DFT results

Q: What does DFT-PBEsol give for C15 ZrFe$_{2}$ (Fd-3m, No. 227) (uniaxially strained by -2.25% along [110])?
A: The net spin moment is 0.96 μB/atom.
Experimentally, unstrained ZrFe2 (cubic Laves, Fd-3m) has a saturation moment per atom of 1.04 μB (polycrystal, 4.2 K, saturation magnetization).

Task: estimate the DFT-PBEsol result for FePd (R-3m, No. 166) (moments aligned ferromagnetically).
Answer: net spin moment 1.58 μB/atom
Measurements on FePd (disordered fcc, Fm-3m) find a saturation moment per atom of 1.5 μB (298 K, atomically disordered).

Q: What does DFT-PBEsol give for Fe$_{3}$Co$_{3}$Si$_{2}$ (R3m, No. 160) (-4.5% biaxial (0001) strain at constant perpendicular cell length)?
A: The net spin moment is 1.25 μB/atom.
In experiments on unstrained Fe1.5Co1.5Si (alloy, Fm-3m), the saturation moment per atom is 1.405 μB (1.8 K, SQUID magnetometry).

Q: What does DFT (LDA) give for PbFe$_{2}$ZrO$_{6}$ (R3, No. 146)?
A: The net spin moment is 0.00 μB/atom.

Task: estimate the PBE+U result for Gd2ZnPtO6 (P21/c).
Answer: net spin moment 1.40 μB/atom

Task: estimate the DFT-PBE result for CoP$_{2}$O$_{6}$ (P4$_{2}$/mnm, No. 136).
Answer: net spin moment 0.33 μB/atom

Q: What does HSEsol give for Gd$_{2}$GaAlO$_{6}$ (R-3, No. 148)?
A: The net spin moment is 1.40 μB/atom.

Q: What does DFT-PBE give for MnCuTe2 (P-3m1)?
A: The net spin moment is 1.00 μB/atom.